Simulation summary

At the r2SCAN with HSE06 band edges level, the point defect N_O in silver monofluorophosphate (C2/c) (site (0.18, 0.34, 0.32), multiplicity 8, Wyckoff letter f) (remark: further charges may be stable) shows an ε(0/-) − Ev of 1.54 eV and an Ec − ε(0/-) of 1.13 eV.
According to r2SCAN, Nb3AlC2(0001) (P6_3/mmc) (terminated by Nb over C) has a work function φ of 4.71 eV.
According to r2SCAN with HSE06 band edges, Cl on S's site in Sr(SCN)2 (C2/c) has an ε(+/-) − Ev of 1.55 eV and an Ec − ε(+/-) of 3.46 eV.
At the r2SCAN level, NiAsSe(2 1 0) (P2_13) (terminated by a half layer of Ni over AsSe) shows a work function φ of 5.00 eV.
At the r2SCAN level, the (001) surface of SrAuSn2 (Cmcm) (ending in SrAuSn2 over SrAuSn2) shows a scalar surface stress ½ Tr f (positive if tensile) of 1.8 N/m.
According to r2SCAN with HSE06 band edges, the point defect Li_i in Nb2P4O15 (P2_1) has an ε(+/0) − Ev of 4.39 eV and an Ec − ε(+/0) of 0.95 eV.
According to DD-RSH-CAM, the point defect In_Cd in CaAl2Si2-type BaCd2As2 has an ε(+/0) − Ev of 1.04 eV and an Ec − ε(+/0) of 0.00 eV.
Measurements on TiSe2 (P-3m1) find a band gap of 0.08 eV (1T, normal state (1x1x1), 300 K, ARPES). According to r2SCAN+rVV10, 1T-titanium diselenide has a computed band gap of 0.00 eV.